At the r2SCAN meta-GGA level, AgCuO$_{2}$(0 0 1) surface [No. 14] (slab thickness = 4.8 Å) shows a work function of 5.8 eV.
According to rMS-RPBEl, TaPt$_{2}$(1 1 0) surface [No. 139] (slab thickness = 11.9 Å) has a work function of 4.8 eV.
At the optB88-vdW level, a thin (100)-oriented layer of HfGe$_{2}$ (~8 Å thick) shows a work function of 4.7 eV.
According to HSEsol, Cu$_{2}$NiO$_{3}$(0 1 0) surface [No. 59] (slab thickness = 4.7 Å) (remark: not the ground state; doubtful) has a work function of 4.7 eV.
According to r2SCAN meta-GGA, Hf$_{3}$VAl$_{2}$C$_{2}$(11-20) surface [No. 156] (slab thickness = 7.9 Å) (remark: doubtful) has a work function of 3.4 eV.
According to r2SCAN meta-GGA, ordered Ta$_{0.875}$Nb$_{0.125}$(1 0 0) surface [No. 139] (slab thickness = 7.0 Å) has a work function of 4.9 eV.
At the r2SCAN meta-GGA level, a (001) film of Sr3Au2Ge2 (about 14 Å thick (on the ordered crystal's own axes), with Na for the outermost Sr) shows a work function of 2.8 eV.
According to r2SCAN meta-GGA, a thin (110)-oriented layer of HgTl (~11 Å thick) has a work function of 3.7 eV.
At the DFT (PBEsol) level, Ca$_{3}$Sn(10-10) surface [No. 194] (slab thickness = 12.3 Å) shows a work function of 3.0 eV.
At the r²SCAN+D3(BJ)-ATM level, AgZn$_{4}$(1 1 0) surface [No. 87] (slab thickness = 4.3 Å) shows a work function of 4.3 eV.
According to DFT (PBEsol), a thin (100)-oriented layer of MoAlSb (thickness ~9 Å, Ga replacing the outermost Al atoms) has a work function of 4.5 eV.
At the optPBE-vdW level, ordered Ba$_{0.5}$Ca$_{1.5}$Ge(1 1 0) surface [No. 26] (slab thickness = 4.3 Å) shows a work function of 2.6 eV.
According to DFT (PBEsol), the (101) surface of Ta2WSi2 [P4/mbm] (12.4 Å film) has a work function of 4.1 eV.
According to r²SCAN+rVV10, 1T-PdSe$_{2}$(11-20) surface [No. 164] (slab thickness = 5.6 Å) has a work function of 5.5 eV. Experimentally, PdSe2 (puckered pentagonal layered, Pbca) has a work function of 4.88 eV (film, 20 layers, Kelvin probe force microscopy).
At the r2SCAN meta-GGA level, Ti$_{2}$Ga(0 0 1) surface [No. 63] (slab thickness = 4.5 Å) shows a work function of 4.5 eV.
According to r²SCAN+rVV10, the (110) surface of TiNbMnRu [F-43m] (8.6 Å film) (remark: doubtful: a missing or small moment may come from starting with too little spin, or none) has a work function of 4.6 eV.